## hexagonal Ni3In [P63/mmc]
PBEsol results
remark: the magnetic order is undecided
largest atomic moment: 0.19 μB
magnetisation: 0.12 T
size of the spin polarisation at Fermi level: 64 %
lead of parallel spins over the best other order: 1 meV per magnetic atom

## monoclinic AgTi2NbTe6 [C2/m]
r2SCAN results
remark: the magnetic order is undecided
largest atomic moment: 1.04 μB
magnetisation: 0.08 T
size of the spin polarisation at Fermi level: 41 %
lead of parallel spins over the best other order: 0.0 meV per magnetic atom

## hexagonal TiTaVB6 [P-6m2]
r2SCAN results
largest atomic moment: 0.69 μB
magnetisation: 0.00 T
size of the spin polarisation at Fermi level: 0.00 %
lead of parallel spins over the best other order: -10 meV per magnetic atom

## L10 CoNi [P4/mmm]
r2SCAN results
largest atomic moment: 2.00 μB
magnetisation: 1.41 T
size of the spin polarisation at Fermi level: 57 %
lead of parallel spins over the best other order: 121 meV per magnetic atom
lab value: Co0.5Ni0.5 (alloy, fcc, Fm-3m): saturation moment per atom 1.173 μB (298 K); CoNi (alloy, Fm-3m): ordered moment 1.8 μB (for Co, neutron diffuse scattering)